Computed values

formula	symmetry	case	expt.	functional	remark	result
Zn5SSe3Te	R3m	As substituting for S, 1 in 4	-	HSE	doubtful: it includes the strain energy of another functional's geometry	substitutional energy 2.08 eV
MnLaGe	P4/nmm	point defect Ga_Ge, 1/8 substitution	-	r²SCAN	-	lattice constant a 4.390 Å; cell length c 7.197 Å; average distance from the impurity site to the 4 nearest atoms 2.639 Å; change in average atomic volume 0.247 %
InTe	Fm-3m	point defect Ir_In, 1/16 substitution	-	r²SCAN	-	N(E) within ~0.4 eV of EF 0.397 states/eV per atom
Zn4Au3Rh2 (10-10)	P-3m1	t_film = 3.7 Å	-	GGA-PBEsol	-	work function 4.69 eV
HfZrSn	P4/nmm	Pb substituting for Sn, 1 in 8	-	GGA-PBEsol	-	substitutional energy 0.83 eV
Sc2Te3 (001)	Fddd	t_film = 12.2 Å	-	HSE	-	surface energy 0.32 J m⁻²
TiMoC	R3m	(11-20) surface, 7.5 Å film	-	HISS	doubtful: it includes the strain energy of another functional's geometry	surface energy 3.28 J m⁻²
Fr2NaAsBr6	Fm-3m	Ti substituting for As, 1 in 4	-	rev-vdW-DF2	doubtful: it includes the strain energy of another functional's geometry	substitutional energy -3.07 eV
ordered In0.5Ga0.5S0.75Se0.25	Cm	-	-	r²SCAN+D3(BJ)	-	mean interlayer spacing ⟨d⟩ 8.059 Å
CaTe3O8	C2/c	-	-	GGA-PBEsol	-	enthalpy of formation -1.50 eV atom⁻¹
AlTi3O	Cmcm	-	-	HSEsol	-	N(E) within ~0.2 eV of EF 0.395 states/eV per atom
AgInS2	Pna21	(100) surface, 14.0 Å film	bulk AgInS2 (Pna21): band gap = 1.98 eV (300 K, polarized electroreflectance)	r²SCAN	-	calculated minimum direct energy gap 1.107 eV